{"formula": "CaPdAl4", "sg": "Cmcm, #63", "xc": "r2SCAN", "ΔEf [eV per atom]": -0.51}
{"formula": "zircon-type ScVO4", "sg": "I41/amd", "case": "+1.5% biaxial strain in the (110) plane", "experiment": "unstrained ScVO4 (I41/amd): optical gap = 3.49 eV (77 K, lowest band of the luminescence excitation spectrum)", "xc": "TASK", "theoretical energy band gap [eV]": 3.46}
{"formula": "Hf2IrSi2", "sg": "P4/mbm", "xc": "PET-OMat-S (machine-learned potential)", "average volume per atom [Å^3/atom]": 16.4}
{"formula": "SrAu2GeO4", "sg": "I222, #23", "xc": "r2SCAN", "median of the energy distribution of optical transitions [eV]": 6.147}
{"formula": "Ti2VNi3", "sg": "R-3m, #166", "case": "ε = +2% along [1-100], all other strain components zero", "xc": "r2SCAN", "average distance from each atom to its closest neighbor [Å]": 2.496, "min. Ni–1NN distance [Å]": 2.375, "longest Ni–neighbour distance in the first coordination sphere [Å]": 2.448}
{"formula": "GePbC2", "sg": "P3m1, #156", "xc": "rev-vdW-DF2", "average volume per atom [Å^3/atom]": 15.5}
{"formula": "MgB4", "sg": "Pnma", "xc": "PBEsol", "mh* (harmonic average over directions) [m_0]": 0.269}
{"formula": "Mo4Al", "sg": "I4/m, #87", "xc": "LDA", "average volume per atom [Å^3/atom]": 15.0}